1. InAlPSb (space group Pmc21): HISS+SOC computed VBM–CBM gap 1.46 eV
2. GeIn$_2$Te$_4$ (space group R$\bar{3}$m), in the unit cell of GeBi$_2$Te$_4$: rVV10 computed VBM–CBM gap 0.00 eV
3. CdMgSSe (space group R3m), (0001) in-plane biaxial strain of +0.75%: MS-PBEl computed VBM–CBM gap 1.63 eV
4. barium gold oxide BaAu$_2$O$_4$ (space group I4$_1$/a), uniaxial strain ε = -1.2% along [001]: PBE0 computed VBM–CBM gap 3.91 eV
5. CaO (space group P63/mmc): mTASK computed VBM–CBM gap 5.44 eV; vs expt.: CaO (Fm-3m): band gap = 6.9 eV (direct, optical)
6. PtO2 (space group P63mc), -1% biaxial strain in the (0001) plane: B3LYP computed VBM–CBM gap 3.40 eV; vs expt.: PtO2 (P-3m1): band gap = 1.3 eV (film, optical)
7. TaIrRhAl (space group R3m): HISS computed VBM–CBM gap 0.00 eV
8. alpha-HgS, (0001) in-plane biaxial strain of +2%: HSE06+D3(BJ) computed VBM–CBM gap 2.25 eV; vs expt.: unstrained HgS (cinnabar (alpha), P3121): band gap = 2.1 eV (direct)
9. barium strontium tungsten oxide Ba$_2$SrWO$_6$ (space group C2/m): HSE06 computed VBM–CBM gap 4.32 eV
10. MgNa$_2$S$_4$Si (space group I$\bar{4}$2m): HSE06 computed VBM–CBM gap 4.18 eV
11. tetragonal SiS2 (space group I-42d), -0.5% uniaxial strain along [100]: HSE06 computed VBM–CBM gap 4.18 eV
12. MgCdZnS3 (space group Imm2): rev-vdW-DF2 computed VBM–CBM gap 1.87 eV
13. W4S5Se3 (space group P3m1), at 1.5 GPa: MS2 computed VBM–CBM gap 0.69 eV
14. HfSiO4 (space group I41/amd), at 5 GPa: GLLB-SC computed VBM–CBM gap 8.95 eV; vs expt.: HfSiO4 (amorphous) at ambient pressure: band gap = 6.0 eV
15. barium mercury fluoride BaHgF$_4$ (space group P4/mmm): HSE12s computed VBM–CBM gap 4.61 eV
16. Zr6Ga2FeN3 (space group C2/m): r2SCAN+rVV10 computed VBM–CBM gap 0.00 eV
17. Cd$_4$S$_4$SeZn (space group R3m), (0001) in-plane biaxial strain of +1.2%: HISS+SOC computed VBM–CBM gap 2.43 eV
18. Cd4Hg3S6Se (space group R3m), at 1 GPa: LDA+U computed VBM–CBM gap 0.00 eV
19. CoPtCu (space group Imm2): WC computed VBM–CBM gap 0.00 eV
20. sodium indium bromide NaIn$_2$Br$_3$ (space group Immm): HSE06 computed VBM–CBM gap 2.16 eV
21. NiAs-type MgTe (space group P63/mmc), +4.5% shear strain between [1-100] and [11-20]: rev-vdW-DF2 computed VBM–CBM gap 0.78 eV; vs expt.: unstrained MgTe (phase not stated): band gap = 3.5 eV (approximate)
22. strontium gold antimonide Sr$_2$AuSb (space group Fm$\bar{3}$m): MS2 computed VBM–CBM gap 0.64 eV
23. S$_4$Se$_6$Sn$_4$Ti (space group P3m1): r2SCAN+rVV10 computed VBM–CBM gap 0.59 eV
24. AlCNZr$_3$ (space group P$\bar{3}$m1): HISS computed VBM–CBM gap 0.00 eV